Within PET-OMat-S (machine-learned potential), In$_5$Al$_3$N$_8$ [C2/m, no. 12] is found to have a formation energy of -0.2 eV/atom.
Within MACE-MPA-0 (machine-learned potential), H2 Hg1 O4 Sn1 [Pmc21] is found to have a lowest optical phonon at the zone centre (negative if imaginary) of 10.04 cm⁻¹.
zinc-blende AlP (+2% equibiaxial strain in (001)) was studied in PBE, where its calculated band gap equals 1.4 eV. Experimentally, unstrained AlP (F-43m) has a band gap of 2.45 eV (300 K, indirect absorption edge).
LiBiTiSnO$_6$ [R3, no. 146] was studied in PBEsol, where its hole mass (harmonic mean over directions) equals 2.231 m_e.
Within WC, a 2D sheet of ZrSSe (under an in-plane biaxial strain of +1.5%) is found to have a hole mass (harmonic mean over directions) of 0.201 m_e, an energy relative to the unstrained cell of 4.580 meV/atom and a mean in-plane stress, positive in tension of 1.235 N/m.
A 2D sheet of Bi$_2$Se$_3$ (under an in-plane biaxial strain of +2%) was studied in HSE06, where its calculated smallest direct gap equals 1.701 eV.
A 2D sheet of MoSTe (uniaxial strain ε$_{xx}$ = -2%, x ∥ shortest lattice vector) was studied in PBEsol+D3(BJ) (remark: doubtful), where its ionization potential equals 6.0 eV.
ScLaO$_3$ [C2/c, no. 15] was studied in MACE-MPA-0 (machine-learned potential), where its lowest optical phonon at the zone centre (negative if imaginary) equals 45.76 cm⁻¹.